Cd₂PI in R3m, #160 | PBE+D3(BJ) | lattice constant a: 4.370 Å | lattice constant c: 22.59 Å | density: 5.105 g/cm³ | mean distance to the nearest neighbour: 2.605 Å | shortest distance from Cd to its first shell of neighbours: 2.453 Å | longest distance from Cd to its first shell of neighbours: 2.526 Å
AsTaBr₈ in P2/m, #10 | LDA (remark: doubtful) | hole mass (harmonic mean over directions): 0.952 m_e
Si in C2/m, #12, uniaxially strained by +2.4% along [100] | GFN1-xTB (tight binding) | hole mass (harmonic mean over directions): 0.360 m_e | energy relative to the unstrained cell: 3.726 meV/atom | uniaxial stress, positive in tension: 2.189 GPa; vs experiment: unstrained Si (Fd-3m): hole mass 0.52 m_e (density-of-states, heavy and light bands, split-off band excluded)
CuGaS2 in P3m1 | PET-MAD-S 1.6 (machine-learned potential) (remark: without LO-TO splitting) | top optical phonon: 398 cm-1; vs experiment: CuGaS2 (chalcopyrite, I-42d): highest zone-centre phonon 372 cm⁻¹ (Raman spectroscopy)